Computed values

- AgHg2InS4 (I-42m), +1% uniaxial strain along [001]: hybrid DFT (HSE06) volume 25.4 Å³ per atom
- ZrVAs (Fmmm, No. 69): DFT-PBEsol volume 16.2 Å³ per atom
- PbHfO3 (R3m, No. 160): SCAN volume 14.1 Å³ per atom; vs measured: PbHfO3 (Pbam): volume = 13.97 Å³/atom (diffraction)
- Si2Ge3C (Imm2, No. 44): MS-PBEl volume 18.0 Å³ per atom
- Sr2Au2ZnSi5 (Amm2, No. 38), +0.5% uniaxial strain along [100]: DFT-PBEsol volume 19.3 Å³ per atom
- Rb2PdF5 (P4/mmm, No. 123): r²SCAN+SOC volume 19.3 Å³ per atom
- Ca2PdAu (Amm2, No. 38): rev-vdW-DF2 volume 24.2 Å³ per atom
- Rb2TeO2F4 (I4/m, No. 87): MS-PBEl volume 21.5 Å³ per atom
- Ta2V3Mo (R-3m, No. 166): revTPSS volume 15.3 Å³ per atom
- Rb2BeO2 (Ibam, No. 72): r²SCANh volume 16.9 Å³ per atom
- CaAg2In (Fm-3m), at 3 GPa: DFT (r2SCAN) volume 20.6 Å³ per atom
- Ni2Cu2Sn (I4mm): hybrid DFT (HSE06) volume 13.1 Å³ per atom
- KBaAs (P63/mmc): DFT (r2SCAN) volume 33.4 Å³ per atom
- BaSrTa2N2O4 (I4mm): r²SCAN+D3(BJ)-ATM volume 13.8 Å³ per atom
- Ga2NAs (P3m1, No. 156), +0.5% biaxial strain in the (0001) plane: DFT (r2SCAN) volume 16.8 Å³ per atom
- Cs2Na3LiAsP (Pm, No. 6): DFT (r2SCAN) volume 31.3 Å³ per atom
- Si3C2 (Cm), -0.8% biaxial strain in the (001) plane: DFT (r2SCAN) volume 11.8 Å³ per atom
- TiTaRu4Al2 (P4/mmm, No. 123): GAM volume 14.3 Å³ per atom
- Zr2PdAs3 (P-4m2, No. 115): hybrid DFT (HSE06) volume 18.7 Å³ per atom
- Ta2Co3Cu (R-3m, No. 166): r²SCAN+rVV10 volume 12.5 Å³ per atom
- Ga4S4TeSe (Imm2, No. 44): DFT (LDA) volume 24.0 Å³ per atom
- BaScTe2F (P4/mmm, No. 123): DFT (r2SCAN) volume 28.4 Å³ per atom
- NiAs-type BeS: optB86b-vdW volume 12.4 Å³ per atom
- α-VIr (Cmmm), +1.2% uniaxial strain along [010]: PET-OMat-S (machine-learned potential) volume 13.9 Å³ per atom; vs measured: unstrained VIr (Cmmm): volume = 13.67 Å³/atom (diffraction)
- KBa2SbO5 (Immm, No. 71): DFT (LDA) volume 16.8 Å³ per atom
- GaGe2Sb (I-42d, No. 122): HISS volume 25.6 Å³ per atom
- In2Al4Sb3As3 (P3m1, No. 156): MACE-MPA-0 (machine-learned potential) volume 28.3 Å³ per atom
- Mg4Cd2TeSe5 (P1, No. 1): vdW-DF3-opt1 volume 27.9 Å³ per atom
- Hf2SSeTe2 (Imm2, No. 44): DFT-PBEsol volume 27.4 Å³ per atom
- In4Sn (C2/m, No. 12): AM05 volume 25.9 Å³ per atom
- TiTe2 (P6_3mc, No. 186): rVV10 volume 28.4 Å³ per atom; vs measured: TiTe2 (P-3m1): volume = 26.76 Å³/atom (diffraction)
- NaLi2YAs2 (P-3m1, No. 164): DFT-PBEsol volume 18.6 Å³ per atom